Simulation summary

Ba₂BiH (P4/nmm) by HSE06 → bulk modulus 30 GPa
AgGaZr (P6₃/mmc) by r2SCAN → volume 18.3 Å³ per atom
AlGaS₂ (Cm) by LDA → hole mass (harmonic mean over directions) 0.601 m_e
BaGe₃Te₄ (Pm) by LDA (remark: doubtful: it includes the strain energy of another functional's geometry) → energy of formation -0.46 eV per atom
CsF₆Re (R3̄) by PBEsol → volume 18.6 Å³ per atom [expt.: volume 18.11 Å³/atom (diffraction)]
HgMg4Se2Te3 (R3m), +1.6% uniaxial strain along [11-20] by GW (G₀W₀@r²SCAN) → calculated band gap 1.77 eV
F₅Nb (P4/n), at 3 GPa by HSE06+D3 → change in volume -12.65 %
EuAgGa3 (I4mm) by r2SCAN (remark: not the ground state) → net moment 1.38 μB per atom
BrGaI₂ (P1̄), at 4 GPa by mBEEF → calculated band gap 1.93 eV
HfN₂Zn (P3m1) by PBEsol → volume 11.8 Å³ per atom
CaS₂Sn (P4/mmm) by HSE06 → energy relative to the P21/m structure -17.58 meV/atom
FO₄PW (C2/c) by r2SCAN → energy of formation -2.15 eV per atom
AsBi₃S₂Te₄ (R3m) by PET-OMat-S+D3(BJ) (machine-learned potential) → lowest optical phonon at the zone centre (negative if imaginary) -54.92 cm⁻¹
TiMnFe2Ir2Al2 (P-4m2), P-4m2 order with 100% unlike pairs by rMS-RPBEl → density of states within about 0.4 eV of the Fermi level 0.413 states/eV per atom, spin polarisation near the Fermi level 93.08 %, largest spin moment on one atom 2.971 μB
NbS₅TeW₂ (Cm), -1.5% biaxial strain in the (010) plane by M11-L → density of states within about 0.2 eV of the Fermi level 0.339 states/eV per atom
Co₄PdPt₂ (R3m) by MACE-MPA-0 (machine-learned potential) → lowest optical phonon at the zone centre (negative if imaginary) 36.72 cm⁻¹
Fe7Ni (Fm-3m) by SevenNet-l3i5 (machine-learned potential) (remark: not the ground state; without LO-TO splitting) → top optical phonon 276 cm⁻¹
B₄V (Immm), on the lattice of NbB4 by N12 → density of states within about 0.2 eV of the Fermi level 0.369 states/eV per atom
Cd₃PbS₂Te₂ (R3m), on the lattice of Cd3HgS2Te2 by HSE06 → calculated band gap 1.28 eV
Al₂In₄La₃ (C2/m) by PBEsol → lowest optical phonon at the zone centre (negative if imaginary) 32.89 cm⁻¹
MgYRh2Sn2 (P-3m1), on the lattice of MgYRh2Ge2 by HSE06 → bulk modulus 171 GPa
C₂H₁₂B₂N₂ (P2₁/c), at 6 GPa by r²SCAN+D3(BJ) → calculated smallest direct gap 6.971 eV
AgF₆V (R3̄) by WC → energy of formation -2.40 eV per atom
BeCd₃Mg₂Se₆ (P3m1) by HSE06 → calculated band gap 2.01 eV
Nb3Ru4Ti (I4/mmm) by r2SCAN (remark: doubtful: it includes the strain energy of another functional's geometry) → energy of formation -0.39 eV per atom
CoNi7Si2 (I4/mmm) by LDA (remark: not the ground state) → largest spin moment on one atom 1.743 μB
Bi₂O₅ (C2/c) by MACE-MPA-0 (machine-learned potential) → energy of formation -0.82 eV per atom
B₂C₂La₃N₂ (C2/m) by r2SCAN → density of states within about 0.2 eV of the Fermi level 0.223 states/eV per atom
B₂Cr (R3̄m) by r2SCAN → lattice constant a 2.907 Å, lattice constant c 19.11 Å, density 5.245 g/cm³, mean distance to the nearest neighbour 1.853 Å [expt.: B2Cr (P6/mmm): density 5.2 g/cm³ (ceramic, bulk density)]
Cu₄Pd₅ (I4/mmm) by r2SCAN → calculated band gap 0.00 eV
Co₄Ti₅W (P4/mmm) by PBEsol → energy of formation -0.33 eV per atom
BaBr₆LaNa (P3) by r²SCAN+rVV10 → calculated band gap 3.61 eV